Simulation summary

rhombohedral WSSe in R3m, #160, 2D slab, 2 layers by PBE (remark: doubtful) → ionisation energy 4.27 eV
ScAu2 in I4/mmm, (001) surface, 8.8 Å film by PBE → E_surf 1.38 J/m^2
trigonal ordered Ga₀.₅Al₀.₅N in P3m1, #156 by HSE06@PBE → calculated VBM–CBM gap 4.10 eV
orthorhombic MgZr₂O₅ in Cmcm, #63 by rigid-ion Morse (force field) → incompressibility 162 GPa
tetragonal TiNbO₄ in P-42₁m, #113, Ti_{Nb}⁰, 24-atom cell, from the pure elements by PBE → formation enthalpy -1.57 eV
epsilon-indium(II) selenide, 2D slab, 1 layer by optB86b-vdW → electron affinity (EA) 4.54 eV [measured: InSe (layered, R3m): electron affinity = 4.45 eV (few layers)]
monoclinic Sn₂Ge₂S₅Se₃ in Cm, #8 by SevenNet-l3i5 (machine-learned potential) → volume 23.9 Å^3/atom
cubic ordered AgI₀.₇₅Br₀.₂₅ in Pm-3m, #221 by GFN1-xTB (tight binding) → calculated VBM–CBM gap 1.53 eV
orthorhombic GeSi₂N₄ in Imma, #74, V_{Ge}⁰, 56-atom cell, from the pure elements by MACE-MPA-0 (machine-learned potential) → formation enthalpy 4.06 eV
Al5P3N2 in R3m, (11-20) surface, 7.2 Å film by PBE → mean nearest-neighbor separation 2.093 Å, film thickness t from the outermost nuclear positions 6.484 Å, shortest interatomic contact 1.817 Å
monoclinic Sc₂TiSiO₇ in Cm, #8 by PBE (remark: doubtful) → directionally averaged hole effective mass (harmonic mean) 5.335 mₑ
rhombohedral ScGa₂AlO₆ in R3, #146 by r2SCAN → volume 9.8 Å^3/atom
Ru in Fm-3m, (111) surface, 6.5 Å film by r²SCAN+rVV10 → E_surf 2.86 J/m^2
cubic Li₂AuGa in F-43m, #216, (110) surface, 8.7 Å film by r²SCAN+SOC → density of electronic states g(E) within roughly 0.2 eV on either side of the Fermi level 0.245 states/eV per atom
hexagonal titanium monocarbide in P6₃/mmc, #194, (0001) surface, 4.3 Å film by PBE → electron affinity (EA) 3.55 eV
thortveitite (scandium pyrosilicate), Al_{Si}, 1 in 6 by PBEsol (remark: doubtful: it includes the strain energy of another functional's geometry) → ΔE_sub 2.55 eV
beta-InGaO₃, (001) surface, 17.7 Å film by PBEsol → mean nearest-neighbor separation 1.898 Å, film thickness t from the outermost nuclear positions 16.70 Å, shortest interatomic contact 1.817 Å
wurtzite indium(III) phosphide in P6₃mc, #186, (10-10) surface, 7.3 Å film by HSE03 → ionisation energy 5.48 eV [measured: InP (phase not stated): ionisation energy = 5.69 eV (photothreshold)]
hexagonal MoSeTe in P6₃mc, #186, 2D slab, 1 layer by rev-vdW-DF2 (remark: doubtful) → electron affinity (EA) 3.69 eV
low cristobalite (silicon dioxide), (001) surface, 15.5 Å film by LDA → mean nearest-neighbor separation 1.598 Å, film thickness t from the outermost nuclear positions 14.32 Å, shortest interatomic contact 1.520 Å
Cd2SeTe in P3m1, (11-20) surface, 8.8 Å film by PET-OMAD-S+D3(BJ) (machine-learned potential) → E_surf 0.44 J/m^2
rhombohedral Pb₄SnSe₅ in R-3m, #166, (11-20) surface, 6.6 Å film by PET-MAD-S 1.6 (machine-learned potential) → E_surf 0.53 J/m^2
CoPtNi2Si4 in P21/m by PBEsol → heat of formation -0.64 eV per atom
monoclinic MgBeO₂ in Cm, #8 by PBE → longitudinal sound velocity v_l (polycrystalline) 8.911 km/s, shear sound speed (polycrystalline) 4.616 km/s, Debye temperature from elastic constants 727.7 K
H5As3O10 in P-1, sheet, 1 layer by WC → ionisation energy 7.74 eV
monoclinic Nb₄As₃N in C2, #5 by r2SCAN (remark: doubtful: the cell and its end members may not have kept one structure) → formation energy referenced to the I41md phases of NbN and NbAs 314.7 meV/atom
SiGe5N8 in I-4, neutral Ge vacancy (site 1 of 2), 28-atom cell by HSE06 (remark: doubtful) → calculated maximum gap around the Fermi energy 1.468 eV
rhombohedral ordered PbS₀.₅Se₀.₅ in R-3m, #166, P_{S}, 14.3% P by r2SCAN → cell parameter a 4.292 Å, cell parameter along the c axis 20.94 Å, ⟨d_NN⟩ (dopant site, 6-fold coordination) 2.922 Å, relative change in volume per atom -0.732 %
monoclinic NbW₂Mo in P2/m, #10, under +1% of biaxial strain in the (001) plane (on the ordered crystal's own axes) by WC → density of electronic states g(E) within roughly 0.4 eV on either side of the Fermi level 0.451 states/eV per atom
LaSbTe, (100)-oriented film, about 9 Å thick (on the ordered crystal's own axes) by PBEsol → cell parameter a 4.362 Å, b lattice parameter 9.477 Å, mean nearest-neighbor separation 3.036 Å, thickness t measured between outermost atomic centres 7.157 Å
thallium indium sulfide-II in R-3m, #166, Cuᵢ⁰, 28-atom cell, from the pure elements by SevenNet-0 (machine-learned potential) → formation enthalpy 0.35 eV
δ-titanium dihydride in Fm-3m, #225, (110) surface, 7.7 Å film by BLYP (remark: doubtful: it includes the strain energy of another functional's geometry) → E_surf 1.28 J/m^2